{"formula": "WCo4Rh4", "sg": "Cm", "case": "+2% biaxial strain in the (100) plane", "xc": "r2SCAN", "net spin moment [μB/atom]": 0.94}
{"formula": "orthorhombic Co6In5Al", "sg": "Cmmm, #65", "xc": "PBEsol", "net spin moment [μB/atom]": 0.08}
{"formula": "cubic Pu4As3P", "sg": "Pm-3m, #221", "case": "(001) plane strained biaxially by +0.5%", "xc": "optB86b-vdW+SOC", "net spin moment [μB/atom]": 2.26}
{"formula": "MnRhCoGe", "sg": "F-43m", "experiment": "saturation moment per atom 1.225 μB (LiMgPdSn-type (Y-type) cubic Heusler, 5 K, vibrating sample magnetometry up to 50 kOe)", "xc": "HSE06", "net spin moment [μB/atom]": 1.29}
{"formula": "orthorhombic FeRhNi4", "sg": "Amm2, #38", "case": "(001) plane strained biaxially by +1%", "xc": "r2SCAN", "net spin moment [μB/atom]": 1.12}
{"formula": "TiF3Cl", "sg": "Pm-3m", "xc": "PBEsol", "remark": "doubtful: the run may have ended in a false, metastable or unconverged electronic or spin state", "net spin moment [μB/atom]": 0.00}
{"formula": "Fe2Co7Pt3", "sg": "Cm", "case": "on the lattice of Fe2Co7Ni3", "xc": "r2SCAN", "net spin moment [μB/atom]": 1.58}
{"formula": "orthorhombic VIrCoNi", "sg": "Pmmm, #47", "xc": "LDA (VWN)", "net spin moment [μB/atom]": 0.17}
{"formula": "cubic MgCoIrSn", "sg": "F-43m, #216", "xc": "PBEsol+SOC", "net spin moment [μB/atom]": 0.08}
{"formula": "rhombohedral CaReF6", "sg": "R-3m, #166", "xc": "HSE06", "net spin moment [μB/atom]": 0.38}
{"formula": "tetragonal UPb", "sg": "I4_1/amd, #141", "xc": "PBEsol", "net spin moment [μB/atom]": 1.38}
{"formula": "trigonal Ba3Fe2SnO9", "sg": "P-3m1, #164", "xc": "PBEsol+SOC", "net spin moment [μB/atom]": 0.53}